[PET-OMAD-S (machine-learned potential)] NiAs-type barium oxide (space group #194): G_Hill = 28.13 GPa, polycrystalline Young's modulus (Hill) = 74.57 GPa, elastic constant C11 = 108.8 GPa, elastic constant C12 = 68.07 GPa, elastic constant C13 = 30.82 GPa, elastic constant C33 = 165.1 GPa; vs measured: BaO (Fm-3m): shear modulus = 35.4 GPa
[MACE-MPA-0 (machine-learned potential)] Sc4ZrFe5 (space group #123) (remark: without LO-TO splitting): maximum zone-center phonon frequency (no LO-TO splitting) = 204 1/cm
[DFT (LDA)] BaCo2Ge (space group #194), at 1.5 GPa: mean density of states in a window of roughly ±0.2 eV centred on EF = 1.247 states/eV per atom, near-EF spin polarization = -48.83 %, maximum local spin moment = 0.557 Bohr magnetons
[DFT (LDA)] TaSn2 (space group #70) (remark: doubtful: it includes the strain energy of another functional's geometry): ΔHf = -0.09 eV/atom
[DFT (r2SCAN)] Sr3Ca3As4P2 (space group #189): mean atomic volume = 28.0 Å3/atom
[DFT (LDA)] CoIrAl (space group #216) (remark: doubtful: it includes the strain energy of another functional's geometry): ΔHf = 0.00 eV/atom
[MS-PBEl] Mg2NiAl (space group #194), +0.75% uniaxial strain along [1-100]: calculated band gap = 0.00 eV
[v2-sregTM] Zr2PdSi2 (space group #71), at 3 GPa: mean density of states in a window of roughly ±0.2 eV centred on EF = 0.603 states/eV per atom